Computed values

Compound  Space group  Case  Theory  Remark  Result  experiment
ZnCd3Hg6S4Te6  Pm, no. 6  -  DFT (r2SCAN)  -  mixing energy relative to Cd2Hg3S2Te3 and Zn2Hg3S2Te3 in the R3m structure -8.973 meV per atom  -
Sc3Cu2Ga9  Immm, no. 71  -  hybrid DFT (HSE06)  -  density of states within about 0.4 eV of the Fermi energy 0.286 states/eV per atom  -
Cs2MgCl4(001) surface  I4/mmm, no. 139  film thickness 8.4 Å  PET-MAD-S 1.6 (machine-learned potential)  -  surface energy γ 0.09 J m⁻²  -
NbIr2Cu  -  (100) film, thickness ≈ 8 Å, indexed as {110} in the underlying tetragonal cell, Pd substituted for the outermost Cu  DFT (r2SCAN)  doubtful  density of states within about 0.2 eV of the Fermi energy 0.639 states/eV per atom  -
Ca3Pd9B2Ge  P-3, no. 147  -  SOGGA  -  density of states within about 0.4 eV of the Fermi energy 0.337 states/eV per atom  -
MgHf3Pd12  P4/mmm, no. 123  V_Hf⁰ center (site 2 of 2), calculated in a cell of 32 atoms  DFT (r2SCAN)  doubtful  density of states within about 0.4 eV of the Fermi energy 0.617 states/eV per atom  -
CaInB2O6  R-3, no. 148  Ga_In center, substitution level 1/4  DFT (r2SCAN)  -  density of states within about 0.4 eV of the Fermi energy 0.463 states/eV per atom  -
Ni13Au3  Amm2, no. 38  Pt_Au center (next to 2 Au and 10 Ni), substitution level 1/6  TM  doubtful: the average over energy may be far from the value at the Fermi level itself, and can even change the other way  spin polarisation of the electronic states near the Fermi level -68.76 %  -
LuH2O2Cl  P2_1/m, no. 11  V_O⁰ center (site 1 of 2), 24-atom cell, chemical potentials of the pure elements  WC  doubtful: it includes the strain energy of another functional's geometry  formation energy E_f 4.56 eV  -
HfIr3B4  P-3, no. 147  V_Ir⁰ center, 48-atom cell, chemical potentials of the pure elements  hybrid DFT (HSE06)  doubtful: it includes the strain energy of another functional's geometry  formation energy E_f 2.93 eV  -
SrMnNiAs2  I-4m2  (100) surface, 8.0 Å film  DFT (LDA)  -  calculated Eg 0.00 eV  -
Ag6Cu(11-20) surface  R-3, no. 148  film thickness 3.7 Å  DFT (LDA)  -  work function φ 4.65 eV  -
Ga3Al2P5(100) surface  Imm2, no. 44  film thickness 3.9 Å  r²SCAN+D3(BJ)-ATM  doubtful: it includes the strain energy of another functional's geometry  surface energy γ 0.87 J m⁻²  -
ZrPd3Ge3Si  Pm, no. 6  Si_Ge⁰ center (next to 4 Ge, 5 Pd and 1 Zr), 32-atom cell, chemical potentials of the pure elements  DFT (r2SCAN)  -  formation energy E_f -0.10 eV  -
IrSnS4  P2/m  sheet, 1 layer  DFT (LDA)  -  work function φ 6.41 eV  -
LiGaSi2O6  C2/c  -  hybrid DFT (HSE06)  -  lattice parameter a 9.593 Å; cell parameter along the b axis 8.630 Å; cell length c 5.276 Å; density ρ 3.718 g/cm3; mean distance to the closest neighbouring atom 1.683 Å; lattice angle β of the conventional cell 110.6 deg  a = 9.593, b = 8.584, c = 5.284 Å (powder, 295 K, X-ray diffraction, on the paper's own axes)